hexagonal sodium bismuth disulfide (P-6m2) by HSE06 => calculated energy gap 2.2 eV; vs experiment: NaBiS2 (alloy, Fm-3m): band gap 1.4 eV (nanostructure, optical absorption)
Sr2Au3Sb3O8 (R32) by SevenNet-0 (machine-learned potential) => lowest Γ-point phonon frequency excluding acoustic modes (imaginary reported as negative) -206.0 cm⁻¹
monoclinic ordered W0.75Mo0.25Si2 (C2/m), +1.5% [010] uniaxial strain, lateral dimensions fixed by PBE => D(E) averaged from about 0.4 eV below to about 0.4 eV above E_F 0.131 states/eV per atom
HfSSe, isolated sheet, biaxially strained in plane by -1% by r²SCAN => average nearest-neighbor distance 2.570 Å, thickness between the outermost atoms 3.319 Å, minimum distance from Se to its nearest neighbors 2.650 Å, distance from selenium to the furthest atom in its first coordination sphere 2.668 Å